* cubic Y2O3 (Ia-3): r2SCAN+rVV10 volume 14.8 Å³/atom; vs experiment: volume 14.81 Å³/atom (diffraction)
* alpha-Al2O3 (R-3c): r2SCAN meta-GGA energy of formation -3.33 eV/atom; vs experiment: formation enthalpy -1675.7 kJ/mol, or -3.4735 eV/atom (α)
* ZnSb2O6 (P42/mnm): AM05 volume 11.5 Å³/atom; vs experiment: volume 11.19 Å³/atom (diffraction)
* monoclinic In₄(P₂S₆)₃ (P2₁/c): r2SCANh energy of formation -0.51 eV/atom
* tetragonal Rb₂Cu₂TiS₄ (P4₂/mcm): r2SCAN meta-GGA lattice constant a 5.604 Å, lattice constant c 13.337 Å; vs experiment: a = 5.605, c = 13.154 Å (153 K, diffraction)
* B1 SrO: PBE+D3 isotropic shear modulus 58.5 GPa, isotropic Young's modulus 144 GPa, isotropic Poisson's ratio 0.233, elastic constant C11 178 GPa, elastic constant C12 45.9 GPa, elastic constant C13 45.9 GPa; vs experiment: shear modulus 58.72 GPa (rock salt, single crystal, 300 K, Hill average from single-crystal constants, ultrasonic pulse), Young's modulus 143 GPa (cubic, 293 K, polycrystal average from single-crystal data), Poisson's ratio 0.235 (isotropic average of measured elastic constants), C11 160.1 GPa (rock salt, single crystal), C12 43.5 GPa (rock salt, single crystal)
* tetragonal SrMg₃SiN₄ (I4₁/a): vdW-DF3-opt2 energy of formation -1.16 eV/atom
* chalcopyrite ZnSiAs₂: HSE06+D3 computed least direct gap 1.70 eV; vs experiment: smallest direct gap 2.13 eV (300 K, A transition, electroreflectance)
* cubic CeRh₃ (Pm3̄m): revTPSS net moment 0.00 μB/atom
* Bi4Si3O12 (I-43d): DFT-LDA lattice constant a 10.153 Å; vs experiment: a = 10.294 Å (eulytite)
* monoclinic RbAuI₃ (C2/m): r2SCAN meta-GGA energy of formation -0.79 eV/atom
* tetragonal CaWO₄ (I4₁/a): HSE06+D3 isotropic shear modulus 38.0 GPa, isotropic Young's modulus 99.5 GPa, isotropic Poisson's ratio 0.308, elastic constant C11 159 GPa, elastic constant C12 71.2 GPa, elastic constant C13 46.8 GPa; vs experiment: shear modulus 37 GPa, Young's modulus 96 GPa, Poisson's ratio 0.31 (tetragonal, 293 K, Hill average of measured adiabatic single-crystal elastic constants), C11 143 GPa (single crystal, 293 K), C12 55.4 GPa (single crystal, 293 K), C13 50.4 GPa (single crystal, 293 K)